We ran HISS on CoPt2 in P-62m and found that its theoretical band gap is 0.0 eV.

When Rb2LiHgF6 in Fm-3m is calculated with LDA, the formation energy is -2.6 eV/atom.

As measured, MgP4 (P21/c) has a volume of 19.46 Å³/atom (diffraction). When MgP4 in P21/c is calculated with WC, the volume is 19 Å³/atom.

We ran PET-OMat-S (machine-learned potential) on the YZrP2 (10-10) surface in R-3m (d_slab = 8.8 Å) and found that its surface energy is 1.7 J/m2.